Within PET-MAD-S 1.6 (machine-learned potential), ZnZr3N2 (No. 194) is found to have a bulk modulus of 153 GPa.

CrRaS2 (No. 129) (alternating spin-up and spin-down (110) planes) was studied in SCAN, where its largest spin moment on one atom equals 3.487 μB.

Pd3RuGe4 (No. 6) was studied in WC, where its density of states within about 0.2 eV of the Fermi level equals 0.364 states/eV per atom.

Within SevenNet-l3i5 (machine-learned potential), Al3NiPt2Zr2Hf (No. 44) is found to have a formation energy of -0.93 eV/atom.

Within vdW-DF3-opt1, AgTi2 (No. 139) is found to have a volume of 16.7 Å³/atom.

Within r²SCAN+D3(BJ), C4O2Se4 (No. 14) (biaxially strained by -0.75% in the (010) plane) is found to have a theoretical smallest direct gap of 2.722 eV.

TaHfYO6 (No. 163) was studied in SevenNet-l3i5 (machine-learned potential), where its volume equals 13.5 Å³/atom.

Within DFT (r2SCAN), Pb2Rb2PAs (No. 156) is found to have a lowest optical phonon at the zone centre (negative if imaginary) of 29.47 cm⁻¹.

GaNiZr4 (No. 124) was studied in DFT (LDA), where its density of states within about 0.4 eV of the Fermi level equals 1.282 states/eV per atom.

NiSiP2 (No. 115) (biaxially strained by +1% in the (001) plane) was studied in MACE-MPA-0 (machine-learned potential), where its energy relative to the unstrained cell equals 0.528 meV/atom and its mean in-plane stress, positive in tension equals 0.502 GPa.

Within hybrid DFT (HSE06), NiPdGe2 (No. 99) (in the unit cell of PdNiSi2) is found to have a theoretical band gap of 0.00 eV.

AlGa6AsSb6 (No. 160) (pressure: 1 GPa) was studied in DFT (r2SCAN), where its density of states within about 0.4 eV of the Fermi level equals 0.044 states/eV per atom.

Within MGGAC, C6H8N3S5Re (No. 2) is found to have an electron effective mass of 3.28 m_e.

Within DFT (PBEsol), AlFeRuTi (No. 216) is found to have a formation energy of -0.60 eV/atom.

In the lab, InSb (F-43m) shows a volume of 34.12 Å³/atom (diffraction). InSb (No. 63) was studied in DFT (PBEsol), where its volume equals 27.0 Å³/atom.

Pu2Pd2In (P4/mbm) was studied in PBEsol+D3(BJ) (remark: not the ground state), where its magnetic moment equals 2.15 μB/atom.

Rh2CaSrO6 (No. 12) was studied in SevenNet-0 (machine-learned potential), where its lowest optical phonon at the zone centre (negative if imaginary) equals 56.70 cm⁻¹.

GaAu2Mg2 (No. 127) was studied in DFT (r2SCAN), where its formation energy equals -0.44 eV/atom.

Within DFT (r2SCAN), MgAg2SiO4 (No. 82) (pressure: 6 GPa) (remark: doubtful) is found to have a hole mass (harmonic mean over directions) of 2.453 m_e.

Cd2ZrSb (No. 119) was studied in DFT (PBEsol), where its density equals 8.516 g/cm³, its mean distance to the nearest neighbour equals 3.008 Å, its lattice constant a equals 4.255 Å, its lattice constant c equals 9.432 Å and its mean distance from the Cd site to its 12 nearest neighbours equals 3.120 Å.

Fr2KAlCl6 (Fm-3m) was studied in AK13, where its mean electronic relative permittivity equals 2.336, its reflectance at 589 nm equals 4.966 %, its refractive index at 589 nm equals 1.573, its extinction coefficient at 589 nm equals 0.000, its refractive index at 193 nm equals 1.743 and its extinction coefficient at 193 nm equals 0.000.

Within DFT (PBEsol), CaIn2Bi (P4/mmm) is found to have a lowest optical phonon at the zone centre (negative if imaginary) of -33.47 cm⁻¹.

Pd2Nb (No. 71) (pressure: 6 GPa) was studied in DFT (r2SCAN), where its longest distance from Nb to its first shell of neighbours equals 2.800 Å and its change in volume equals -2.647 %.

When TaLiO3 (R3c) is measured, the volume is 10.56 Å³/atom (diffraction). paraelectric TaLiO3 was studied in PET-OMAD-S (machine-learned potential), where its volume equals 10.6 Å³/atom.

Ge2H8NO2P (No. 14) was studied in r²SCAN+D3(BJ)-ATM, where its volume equals 12.0 Å³/atom.

Within DFT (LDA), Zn2N (No. 136) is found to have a density of states within about 0.2 eV of the Fermi level of 0.438 states/eV per atom.

HfCo6Sn (P4/mmm) was studied in PET-OMat-S (machine-learned potential), where its formation energy equals -0.05 eV/atom.

ZnRb2S2 (No. 72) was studied in optB88-vdW, where its theoretical smallest direct gap equals 2.508 eV.

Within OFR2, Ta2TiHfSe2Te6 (No. 1) (remark: doubtful: it includes the strain energy of another functional's geometry) is found to have a formation energy of -0.71 eV/atom.

C7H4Br2Se (No. 11) was studied in DFT (LDA), where its theoretical band gap equals 0.85 eV.

Mo3TiS2Te6 (No. 156) was studied in rev-vdW-DF2, where its density of states within about 0.4 eV of the Fermi level equals 0.364 states/eV per atom.

Ir2MoTi3 (No. 164) was studied in MACE-MPA-0 (machine-learned potential), where its volume equals 15.0 Å³/atom.